crystal; space group; system; method; remark; result; experimental value
K₂SnSi₃As₆; C2/c, monoclinic; -; r2SCAN meta-GGA; -; atomic volume 26.8 A^3/atom; -
Zr₂O; P3̄1m, trigonal; -; r2SCAN meta-GGA; -; formation energy from the elements -1.99 eV atom⁻¹; -
ZrNF; Pmmn; -; HSE06 hybrid DFT; -; "valence band complexity factor N_v*K* from HSE06 3.2; minimum effective mass of holes over all directions at the HSE06 level 0.40 m0; largest eigenvalue of the HSE06 hole effective mass tensor 36.44 m0; smallest HSE06 direct gap between the top two valence bands near the band edge 1.17 eV; assured hole Fermi surface complexity factor (HSE06) 2.5; assured HSE06 hole DOS effective mass 1.40 m0"; -
SrMgAl₄C₄; P2/m, monoclinic; -; r2SCAN meta-GGA; -; atomic volume 12.9 A^3/atom; -
Nb2ReO3; P4/mmm; -; r2SCAN, intrinsic part, bands filled at 300 K; without its moments; "r2SCAN SHC -343 ħ/e S/cm; σ_SH (r2SCAN, spin ∥ spin current) 209 ħ/e S/cm"; -
Ni₅Al₆O₁₄; P1̄, triclinic; -; HSE06 hybrid DFT; without scattering by spins; "κ_lat (a axis, 300 K, HSE06 BTE) 13.05 W/m·K; BTE-calculated LTC along the b axis at 300 K using HSE06 13.34 W/m·K; phonon thermal conductivity along c at 300 K from Boltzmann transport calculations with the HSE06 hybrid functional 10.76 W/m·K; directionally averaged lattice thermal conductivity κ_L of the isotopically pure crystal at 300 K from the HSE06 phonon BTE 12.48 W/m·K; κ_L along the highest-κ_L direction (BTE, HSE06, 300 K) 13.44 W/m·K"; -
AlSiCN; R3m, rhombohedral; temperature: 300, grain: 20, mass of: C, mass: 14.0; Boltzmann equation in r2SCAN, with C's mass set to 14; -; "share of κ_lat due to interband phonon tunnelling at 300 K (r2SCAN, Boltzmann equation, mass substitution on one element) 0.22 %; relative weight of four-phonon processes in the scattering of heat-conducting phonons at 300 K after changing the mass of one atomic species (r2SCAN Boltzmann transport) 1.5 %; phonon mean free path at 50% cumulative lattice thermal conductivity at 300 K (BTE, r2SCAN, one element's mass changed) 204.7 nm; κ_L along a at 300 K (BTE, r2SCAN, one element's mass modified) 273.85 W/m·K; κ_l,b (300 K, BTE, r2SCAN, mass substitution on one element) 273.85 W/m·K; c-axis lattice thermal conductivity at 300 K from the Boltzmann transport equation in r2SCAN with the atomic mass of one element altered 221.12 W/m·K"; -
AcMgSb₂; Pbcm, orthorhombic; -; optB86b-vdW; -; "volumetric mass density 6.86 g/cm³; E_hull (compound itself excluded from the hull) -22 meV per atom; DOS at the Fermi level 0.17 per eV per atom"; -
ScGa₃O₃N₂; P6₃/mmc, hexagonal; -; HSE06 hybrid DFT; -; formation energy from the elements -1.78 eV atom⁻¹; -
MgIrB₄; Pbam, orthorhombic; -; r2SCAN meta-GGA; -; formation energy from the elements -0.25 eV atom⁻¹; -
MnTa2O6; P42/mnm; -; r2SCAN+U; -; frequency of the lowest Γ-point optical mode 37 1/cm; -
Tl₂HgS₄; I4̄2m, tetragonal; wavelength: 940, thickness: 800, diameter: 10, bias: 2.8, gap: HSE06, bands: hse06; AMSET (on HSE06's bands); -; "electron mobility (μ_e) in the PD 243.3 cm²/(V s); hole mobility in the photodiode 18.9 cm²/(V s)"; -
LiAl₂PS₂; Cmc2₁, orthorhombic; -; r2SCAN meta-GGA; -; magnetic moment per atom 0.00 μB/atom; -
Zn5Te4Se; P3m1; -; r2SCAN+rVV10 with the gap of HSE06, with independent particles; -; maximum principal index of refraction at λ = 1550 nm 2.73; -
TiSn₃O₈; Pc, monoclinic; -; r2SCAN meta-GGA; -; formation energy from the elements -2.21 eV atom⁻¹; -
Zn₆(BF₄)₂As₃F; P31m, trigonal; -; r2SCAN+rVV10; -; atomic volume 18.3 A^3/atom; -
Ac₂O₂Te; I4/mmm, tetragonal; (103) face; r2SCAN+rVV10; -; surface energy σ 0.82 J m-2; -
ErIrBe4; F-43m; -; r2SCAN meta-GGA; 4f moments left out; magnetic moment per atom 0.00 μB/atom; -
Sc₂(CN₂)₃; R3̄c, rhombohedral; -; r2SCAN meta-GGA; without LO-TO splitting; top zone-centre optical mode 2275 1/cm; -
NaAlSi₇P₂; P2₁/m, monoclinic; temperature: 300; r2SCAN meta-GGA; -; "κ_L (avg., isotopically pure, 300 K, r2SCAN-BTE) 10.28 W/m·K; τ_4ph⁻¹/τ_tot⁻¹ for heat-carrying modes (r2SCAN-BTE, T = 300 K) 20.1 %; mean free path above which phonons carry half of the heat at 300 K (Boltzmann transport, r²SCAN) 20.2 nm"; -
Bi₃(TeO₆)(BO₃); P6₃, hexagonal; -; HSE06 hybrid DFT; -; κ_L along the highest-κ_L direction (BTE, HSE06, 300 K) 2.20 W/m·K; -
MgTeO₄; I4̄, tetragonal; without spin polarization; r2SCAN meta-GGA; -; computed band gap 3.77 eV; -
AlRe₃O₁₂; R3, rhombohedral; -; r2SCANh; -; static relative permittivity 4.1; -
W₂IrAl₂; I4/mmm, tetragonal; -; Meep, on r2SCAN; -; "contrast of the reticle's dense line/space pattern 94.1 %; mask's best-focus shift between two pitches 5.1 nm"; -
Zn₄CoS₅; I4̄, tetragonal; (120) face; r2SCAN meta-GGA; -; IP 6.08 eV; -
LaYBeSiO6; P4/nmm; -; MPB, on r2SCAN with the gap of HSE06; -; min. wavelength for anomalous dispersion (negative β_2) in a waveguide 522 nm; -
TiAgAu₃; Cm, monoclinic; -; DFT-LDA; -; formation energy from the elements -0.30 eV atom⁻¹; -
4H-SiC; P6₃mc, hexagonal; -; HSE06 hybrid DFT; -; computed band gap 3.15 eV; band gap = 3.26 eV (4H polytype)
WS₂; Pnnm, orthorhombic; -; r2SCAN+rVV10; -; magnetic moment per atom 0.00 μB/atom; -
NiAl2; Fm-3m; (331) surface, no spin; r2SCAN meta-GGA; -; WF 4.45 eV; -
Cu₂CdSiTe₂S₂; C2, monoclinic; -; r2SCAN meta-GGA; -; magnetic moment per atom 0.00 μB/atom; -
Sr4SnTe5; R-3m; -; r2SCAN+rVV10; -; computed band gap 1.74 eV; -